Simulation summary

alpha-germanium telluride (space group R3m), (10-10) in-plane biaxial strain of -0.8% | mBEEF | volume: 26 Å³/atom [measured: unstrained GeTe (Fm-3m): volume 27.27 Å³/atom (diffraction)]
SnPb2SiO8 (space group Cmmm) | r²SCAN | shear modulus (Hill average): 71.55 GPa | Young's modulus (Hill average): 190.7 GPa | Poisson's ratio (Hill average): 0.333 | longitudinal speed of sound in a polycrystal: 5.962 km/s | transverse speed of sound in a polycrystal: 2.984 km/s